| Crystal | Symmetry | System | experiment | Theory | Result |
|---|---|---|---|---|---|
| NpCeBa2O6 | Fm-3m, #225 | - | - | hybrid DFT (HSE06) | computed minimum vertical gap between the valence and conduction bands 2.38 eV |
| As2Te2S | P-1 | - | - | GW (G0W0 from r2SCAN) | computed minimum vertical gap between the valence and conduction bands 1.07 eV; computed band-gap energy (incl. SOC) 0.87 eV; computed Eg^dir (with SOC) 1.05 eV |
| CuBaSeF | P4/nmm, #129 | structure relaxed at the r²SCAN level | band gap 3.0 eV (optical measurement) | G0W0 from r2SCAN, plus r2SCAN's shift by spin-orbit coupling | computed minimum vertical gap between the valence and conduction bands 2.86 eV |
| NiK2P2 | Cmcm, #63 | - | - | GW (G0W0 from r2SCAN) | computed minimum vertical gap between the valence and conduction bands 1.37 eV; quasiparticle residue at the top of the valence band 0.63; Z(CBM) 0.72 |
| Ni2Y2O7 | Fd-3m, #227 | - | - | GW (G0W0 from r2SCAN) | computed minimum vertical gap between the valence and conduction bands 1.48 eV; computed band-gap energy (incl. SOC) 1.34 eV; computed Eg^dir (with SOC) 1.46 eV |
| Ag2CaSrP2 | P-3m1, #164 | - | - | GW (G0W0 from r2SCAN) | computed minimum vertical gap between the valence and conduction bands 0.97 eV; computed band-gap energy (incl. SOC) 0.95 eV; computed Eg^dir (with SOC) 0.95 eV |
| MnS2O8 | P-1, #2 | - | - | hybrid DFT (HSE06) | computed minimum vertical gap between the valence and conduction bands 2.72 eV |
| BaCrO4 | Pnma | on the r2SCAN structure | band gap 2.6 eV | G0W0 from HSE06 | computed minimum vertical gap between the valence and conduction bands 5.38 eV |